With PBE0@PBE, we obtain for the (010) face of monoclinic KO3Cl (11.2 Å slab) a calculated E_gap of 7.63 eV. Experiment gives bulk KO3Cl (P21/m) a band gap of 8.0 eV (reflection and photoemission yield spectra).
With MS2, we obtain for Cl substituting for S (site 2 of 3) in Pt2S3Te [P3m1] (1 in 12) a DOS near E_F (about ±0.4 eV) of 0.241 states/eV per atom.
Calculations on the (100) face of WNbSi4 [C2/m] (12.1 Å slab) with DFT-PBE yield a surface energy per unit area of 2.08 J/m^2.
Calculations on As substituting for S in Hf2ZrS2Se4 [Cm] (1 in 6) with rVV10 yield a ΔE_sub of 2.47 eV.
Calculations on a neutral O interstitial in Pt [Fm-3m] (27-atom cell) with PW91 yield a DOS near E_F (about ±0.4 eV) of 1.378 states/eV per atom.
With MACE-MPA-0 (machine-learned potential), we obtain for a neutral Te monovacancy (V_Te) in rock-salt indium monotelluride (In-rich environment, 32 atoms per supercell) a formation enthalpy of 0.52 eV.
Calculations on a neutral Si vacancy (4-fold site) in gamma-Si3N4 [Fd-3m] (28-atom cell, Si-rich) with PBEsol+D3(BJ) (remark: doubtful: it includes the strain energy of another functional's geometry) yield a formation enthalpy of 10.56 eV.
Calculations on a Se substitutional on Te (Se_Te) in B8 magnesium telluride (1 of 24 replaced) with HSE06@PBE yield a calculated largest eigenvalue gap in the neighborhood of the Fermi level of 1.552 eV and a calculated E_gap (HOMO-LUMO) of 1.552 eV. When undoped MgTe (phase not stated) is measured, the band gap is 3.49 eV.
Calculations on TiTa2C3 [P-3m1] with PET-OMat-S (machine-learned potential) yield a V/N of 10.9 A^3/atom.
With DFT-PBEsol, we obtain for the (11-20) face of In4NPAs2 [R3m] (8.1 Å slab) a nearest-neighbor distance averaged over all atoms of 2.407 Å, a geometric slab thickness excluding atomic radii of 7.138 Å and a minimum atomic pair distance r_min of 2.082 Å.
With DFT (LDA), we obtain for a La substitutional on Y (La_Y) in YB6 (yttrium hexaboride) [Pm-3m] (1 of 4 replaced) a DOS near E_F (about ±0.4 eV) of 0.119 states/eV per atom.
With PBE+D3(BJ), we obtain for a neutral Se-on-S antisite defect (Se_S) in MoSSe [P-6m2] (24-atom supercell, referenced to the pure elements) a formation enthalpy of 0.45 eV.
With rev-vdW-DF2, we obtain for the (110) face of chalcopyrite lithium indium telluride [I-42d] (11.5 Å slab) a calculated min. direct gap of 1.557 eV. Experimentally, bulk LiInTe2 (tetragonal, I-42d) has a band gap of 1.5 eV (direct).
With revPBE, we obtain for the (100) face of ZnSiO3 (zinc metasilicate) [C2/m] (5.0 Å slab) (remark: doubtful: it includes the strain energy of another functional's geometry) a surface energy per unit area of 1.19 J/m^2.
With DFT-PBE, we obtain for Zn3Mg4O7 [C2/m] a polycrystalline transverse sound velocity of 4.261 km/s and a Debye temperature derived from elastic moduli of 657.7 K.
With DFT-PBE, we obtain for a S substitutional on Se (S_Se) in CuSe2 (copper diselenide) [Pnnm] (25% S doping) a unit-cell edge length a of 4.981 Å, a unit-cell edge length b of 6.154 Å, a lattice constant c of 3.762 Å, a ⟨d⟩ from the doped site to its 4 NNs of 2.416 Å and a volume change per atom of -4.048 %.
With optB88-vdW, we obtain for the (11-20) face of ordered Ga0.8Al0.2As [R3m] (4.1 Å slab) (remark: doubtful: it includes the strain energy of another functional's geometry) a surface energy per unit area of 0.62 J/m^2.
Calculations on neutral interstitial O (O_i) in ordered Si0.5Ge2.5N4 [I-4] (calculated in a cell of 28 atoms) with DFT-PBEsol yield a calculated largest eigenvalue gap in the neighborhood of the Fermi level of 1.972 eV and a calculated E_gap (HOMO-LUMO) of 1.972 eV.
Calculations on ordered Sn0.25Si0.25Ge0.5 [I-42d] with DFT-r2SCAN yield an E_form of 0.04 eV/atom.
With DFT (LDA), we obtain for the (100) face of PtIrO4 [P-42_1m] (6.9 Å slab) a workfunction of 6.80 eV.
With DFT-PBE, we obtain for B3 silver bromide a unit-cell edge length a of 6.310 Å, a density of 4.965 g/cm³, a nearest-neighbor distance averaged over all atoms of 2.732 Å and an Ag–neighbour distance averaged over the 4 closest atoms of 2.732 Å. Measurements on AgBr (Fm-3m) find a density of 6.47 g/cm³ (single crystal, 293 K).
With DFT-PBEsol, we obtain for a (001) film of Cu3Ni2 (roughly 12 Å in thickness, a {110} face of the cubic parent, outermost copper substituted with rhodium) a DOS near E_F (about ±0.2 eV) of 1.223 states/eV per atom, a spin polarization near the Fermi level of -21.66 % and a largest on-site spin moment of 0.508 Bohr magnetons.
With DFT-PBEsol, we obtain for the (001) face of WPbS4 [I4_1/a] (15.5 Å slab) a VBM depth below vacuum of 6.05 eV.
With DFT (LDA), we obtain for neutral interstitial H (H_i) in AlIn6 [C2/m] (calculated in a cell of 35 atoms) a DOS near E_F (about ±0.4 eV) of 0.435 states/eV per atom.